First-principles data

## CaCuF4 (I4/mcm)
r2SCAN meta-GGA results
density: 3.99 g/cm³
E_hull (compound itself excluded from the hull): -14 meV/atom
E_coh: 4.64 eV/atom

## infinite-layer SrFeO2
r²SCAN linear response, Monte Carlo results
AFM transition temperature T_N from linear-response J_ij: 427 K
experiment: Néel temperature 473 K (by neutron diffraction and Mössbauer spectroscopy, on a powder)

## Cs2ZrF6 (P-3m1)
DFT (PBE) results
cesium p-band centre (occupied states only): -4.06 eV

## CdS2O7 (C2/c)
r2SCAN meta-GGA results
net spin moment: 0.00 μ_B/atom

## Ti2Fe2Sn (P4/mbm)
r2SCAN meta-GGA results
calculated band-gap energy: 0.00 eV

## VOF3 (Imm2)
HSE06+D3 results
calculated direct band gap: 5.22 eV
density: 3.04 g/cm³
experiment: VOF3 (phase not stated): density 2.459 g/cm³ (293 K, pycnometry)

## AuCl (I4_1/amd)
r²SCAN+rVV10 results
cell volume per atom: 24.3 Å^3/atom

## RbAg2PS4 (I-42m)
HSEsol results
net spin moment: 0.00 μ_B/atom

## CaIn2P2 (R-3m)
DFT (PBE) results
cell volume per atom: 25.3 Å^3/atom
experiment: CaIn2P2 (P63/mmc): volume 24.39 Å³/atom (90 K, diffraction)

## CsCo2F7 (P2/c)
r²SCAN+U results
density: 4.29 g/cm³
E_hull (compound itself excluded from the hull): 12 meV/atom

## CsPO3 (P21/c)
r2SCAN meta-GGA results
net spin moment: 0.00 μ_B/atom

## CsCl-type TlI
r²SCAN+rVV10 results
heat of formation: -0.71 eV/atom
experiment: TlI (Cmcm): formation enthalpy -29.7 kcal/mol (298 K)